Calculated properties

## CoCu$_3$ in #65
BLYP results
remark: doubtful: it includes the strain energy of another functional's geometry
ΔH$_f$: 0.16 eV per atom

## B3N2P in Imm2, +4.5% shear strain between [001] and [100]
GW (G0W0@PBE) results
calculated band-gap energy: 1.76 eV

## Cs$_2$PbO$_3$ in #63
DFT (PBE) results
electron effective mass: 0.47 mₑ

## Co$_2$AgPd in #10, [001] axis strained uniaxially by +0.5%
EAM (force field) results
atomic volume: 13.7 Å³ per atom

## K$_2$TaNbO$_6$ in #38
GLLB-SC results
calculated band-gap energy: 4.01 eV
expt.: KTa0.5Nb0.5O3 (alloy): band gap = 3.6 eV

## Ta$_3$VN$_4$O$_4$ in #8
LDA+U results
calculated band-gap energy: 1.39 eV

## SnSi$_3$Ge$_4$ in #121, shear strain of +3.6% between the [001] and [110] directions
r2SCAN meta-GGA results
minimum optical phonon frequency ω$_{min}$ at the Γ point (imaginary modes negative): 87.29 cm^-1

## CuZn$_2$AlS$_4$ in #121
PET-MAD-S 1.6 (machine-learned potential) results
compression modulus: 76 GPa

## ZrSSe, 2D sheet
HSE06 hybrid DFT results
calculated band-gap energy: 1.33 eV

## α-cristobalite silica, [110] axis strained uniaxially by +2%
DFT (PBE) results
remark: without LO-TO splitting
highest phonon wavenumber at q = 0 (without LO–TO splitting): 1177 cm^-1
expt.: unstrained SiO2 (P41212): highest zone-centre phonon = 1196 cm⁻¹ (powder, infrared spectroscopy)

## LaPbAlSnO$_6$ in #216
DFT-LDA results
electron effective mass: 0.67 mₑ

## VReSe4 in P-6m2
r2SCAN meta-GGA results
magnetic moment: 0.26 μB/atom

## Ti$_2$NBr in #25, (001) in-plane biaxial strain of +0.75%
DFT (PBE) results
atomic volume: 14.4 Å³ per atom

## rhodium
DFT-LDA results
elastic tensor component C$_{44}$: 227.7 GPa
Hill-averaged Poisson ratio: 0.261
polycrystalline longitudinal sound velocity: 6.657 km s⁻¹
polycrystalline shear wave velocity: 3.787 km s⁻¹
Debye temperature from elastic wave velocities: 528.9 K
expt.: C44 = 184 GPa (single crystal), Poisson's ratio = 0.26 (polycrystal, 295 K), longitudinal speed of sound = 6190 m/s (fcc, 293 K), transverse speed of sound = 3.64 km/s, Debye temperature = 480 K (0 K)

## SbB$_3$N$_4$ in #25, with the lattice vectors of AlB$_3$N$_4$
DFT-LDA results
D(E) averaged from about 0.2 eV below to about 0.2 eV above E$_F$: 0.345 states/eV per atom

## BAlN2 in P3m1
PET-OMAD-S (machine-learned potential) results
atomic volume: 8.2 Å³ per atom